Simulation summary

According to MS0, Al2In3P3As2 (space group R3m) (at 1.5 GPa) has a volume per atom of 24.2 A^3/atom.
At the r2SCAN level, Hf3N4 (space group C2/m) (-2.25% biaxial strain in the (001) plane) shows a volume per atom of 12.7 A^3/atom. Measurements on unstrained Hf3N4 (I-43d) find a volume of 10.75 Å³/atom (diffraction).
At the r²SCAN0 level, Mg3BeTe4 (space group P-43m) shows a volume per atom of 30.3 A^3/atom.
At the PBEsol level, WMoCs4O4S4 (space group C2) shows a volume per atom of 28.3 A^3/atom.
According to HSE12s, SbInSe3 (space group R3c) has a volume per atom of 28.8 A^3/atom.
According to r²SCAN+SOC, SrYGa4 (space group I-4m2) has a volume per atom of 22.8 A^3/atom.
At the PBEsol level, AlSrNaH6 (space group F-43m) shows a volume per atom of 10.8 A^3/atom.
At the HSE06+D3 level, beryllium selenide (space group P4/nmm) shows a volume per atom of 18.7 A^3/atom.
At the r2SCAN level, Pb3SnBa2O6 (space group P1) shows a volume per atom of 21.7 A^3/atom.
At the SevenNet-l3i5 (machine-learned potential) level, BaAgSbSe3 (space group P21/m) shows a volume per atom of 28.8 A^3/atom.
According to PBEsol, GeSi6C (space group R3m) (at 5 GPa) has a volume per atom of 17.2 A^3/atom.
According to LAK, Al3RuZr2 (space group R-3m) has a volume per atom of 17.5 A^3/atom.
According to MS-B86bl, Sn2CaSb (space group P4/mmm) has a volume per atom of 27.1 A^3/atom.
According to HSE06, CuAuAgSbTe4 (space group P222) has a volume per atom of 27.2 A^3/atom.
According to GFN1-xTB (tight binding), AlGa3NAs3 (space group Cm) has a volume per atom of 20.3 A^3/atom.
At the HSE06 level, ZnCs2F5 (space group P4/mmm) shows a volume per atom of 21.9 A^3/atom.
At the PBEsol+D3 level, AlBN2 (space group P3m1) (at 4 GPa) shows a volume per atom of 8.1 A^3/atom.
At the PET-MAD-S 1.6 (machine-learned potential) level, ZnCuTiMg (space group F-43m) shows a volume per atom of 15.0 A^3/atom.
At the PBEsol level, orthorhombic chromium monoboride shows a volume per atom of 8.1 A^3/atom. In the lab, it shows a volume of 8.50 Å³/atom (diffraction).
According to PET-OMAD-S (machine-learned potential), Al2W2NbTi3 (space group I4mm) has a volume per atom of 16.0 A^3/atom.
At the HSE06+D3(BJ) level, V2TiZrS8 (space group C2/m) shows a volume per atom of 18.2 A^3/atom.
At the TM level, Ag3SO4F (space group P-43m) (uniaxial strain ∥ [110]: -1%) shows a volume per atom of 13.6 A^3/atom.
According to r2SCAN, SnZnCo2 (space group Fm-3m) ((110) plane strained biaxially by +0.8%) has a volume per atom of 13.3 A^3/atom.
According to vdW-DF-C09, indium(II) selenide (space group Cm) has a volume per atom of 29.4 A^3/atom.
At the PBEsol level, MgBaSe2 (space group P63/mmc) shows a volume per atom of 26.7 A^3/atom.
According to HSE06, PbSnTi6 (space group Amm2) has a volume per atom of 17.9 A^3/atom.
According to LDA, Ag2CdSe4 (space group I41/a) (at 2 GPa) (remark: doubtful: the cell's symmetry or starting geometry may have kept it from a lower structure) has a volume per atom of 21.0 A^3/atom.
According to PBEsol, SnCdAg2Te4 (space group I-42m) has a volume per atom of 32.8 A^3/atom.
According to HSE06, Bi4Ga4CdTe (space group R3m) has a volume per atom of 32.7 A^3/atom.
According to PBEsol, PdMn3As (space group P-4m2) has a volume per atom of 17.7 A^3/atom.
According to r2SCAN, ZnCd2Mg3S6 (space group P-4m2) has a volume per atom of 23.0 A^3/atom.
At the HSE06 level, ZnRuTi2 (space group P4/mmm) (uniaxial strain ∥ [001]: -1%) shows a volume per atom of 14.7 A^3/atom.